Computed values

## vacancy-ordered double perovskite K2SnBr6 in Fm-3m, #225
PET-MAD-S 1.6 (machine-learned potential) results
mean atomic volume: 33.1 A^3/atom

## YCuAs2 in P4/nmm
PBE results
mean atomic volume: 18.9 A^3/atom
measured: volume 18.67 Å³/atom (293 K, diffraction)

## LiSbS2 in C2/c, #15, -1% (100) biaxial strain
PBEsol results
mean atomic volume: 19.4 A^3/atom

## Mo2S3Se in P3m1, #156
PBE+D3(BJ) results
mean atomic volume: 17.8 A^3/atom

## Bi2TeSe in P3m1, #156, under uniaxial strain of -3% in the [1-100] direction
PET-MAD-S 1.6+D3(BJ) (machine-learned potential) results
mean atomic volume: 32.0 A^3/atom

## ReAg in Pm-3m, #221
RPBE results
mean atomic volume: 16.1 A^3/atom

## Ti3Co3Ge2Si in P-6, +1.2% uniaxial strain along [1-100]
r²SCAN results
mean atomic volume: 13.3 A^3/atom

## YCuTe2 in P3m1, #156, -1.2% (10-10) biaxial strain
LDA results
mean atomic volume: 26.2 A^3/atom

## SnO in Pmn21, #31, -2% (010) biaxial strain
LDA results
mean atomic volume: 17.2 A^3/atom
measured: unstrained SnO (P4/nmm): volume 17.48 Å³/atom (diffraction)

## BaEuAl8 in Cmmm
PBE results
mean atomic volume: 22.5 A^3/atom

## Ga2AsBi in P-4m2, #115, at 0.5 GPa
optB86b-vdW results
mean atomic volume: 22.6 A^3/atom

## SnGeS3Se in Ima2, +1.5% biaxial strain in the (001) plane
PET-OMAD-S (machine-learned potential) results
mean atomic volume: 22.3 A^3/atom

## hexagonal WC in P-6m2, -0.5% biaxial strain in the (0001) plane
r²SCAN results
mean atomic volume: 10.3 A^3/atom
measured: unstrained WC (P-6m2): volume 10.38 Å³/atom (diffraction)

## Al5P2As3 in R3m, #160
GFN1-xTB (tight binding) results
mean atomic volume: 21.5 A^3/atom

## Ta2NbMoC4 in R3m, #160
optB88-vdW results
mean atomic volume: 11.0 A^3/atom

## beta-Si3N4, initial structure: P63
LDA results
mean atomic volume: 10.3 A^3/atom
measured: volume 10.40 Å³/atom (295 K, diffraction)